{"compound": "trigonal CsMgIrCl6", "space_group": "P312", "method": "vdW-DF-cx", "atomic volume [A^3/atom]": 29.3}
{"compound": "rhombohedral Ti3IrNi3Si5", "space_group": "R3m", "method": "DFT (r2SCAN)", "atomic volume [A^3/atom]": 14.7}
{"compound": "trigonal Li2TeCl6", "space_group": "P-31m", "method": "PBEsol+D3(BJ)", "atomic volume [A^3/atom]": 21.3}
{"compound": "orthorhombic CdMg3S4", "space_group": "Pmm2", "method": "DFT (r2SCAN)", "atomic volume [A^3/atom]": 23.3}
{"compound": "monoclinic Tl2Cu2ZrSe4", "space_group": "C2/m", "system": "(001)-plane biaxial strain: -0.5%", "method": "DFT-PBEsol", "atomic volume [A^3/atom]": 22.4}
{"compound": "hexagonal SiO2", "space_group": "P6_222", "method": "DFT-PBEsol", "atomic volume [A^3/atom]": 13.8, "observed": "volume = 13.23 Å³/atom (diffraction)"}
{"compound": "hexagonal ZnIn2GeO6", "space_group": "P-6m2", "method": "DFT (LDA)", "atomic volume [A^3/atom]": 11.7}
{"compound": "tetragonal TaNbO5", "space_group": "P4/nmm", "method": "DFT (r2SCAN)", "atomic volume [A^3/atom]": 14.1}
{"compound": "monoclinic ZrPd2NiSi4", "space_group": "Pm", "system": "(100)-plane biaxial strain: +2.25%", "method": "DFT-PBEsol", "atomic volume [A^3/atom]": 14.7}
{"compound": "orthorhombic Ru2O3", "space_group": "Cmcm", "method": "PET-OMat-S (machine-learned potential)", "atomic volume [A^3/atom]": 10.4}
{"compound": "orthorhombic CrV2CN2", "space_group": "Fmmm", "system": "(001)-plane biaxial strain: +1%", "method": "DFT (r2SCAN)", "remark": "doubtful", "atomic volume [A^3/atom]": 9.0}
{"compound": "Y2Pt2In", "space_group": "P4/mbm", "system": "+3% biaxial strain in the (001) plane", "method": "hybrid DFT (HSE06)", "atomic volume [A^3/atom]": 22.7}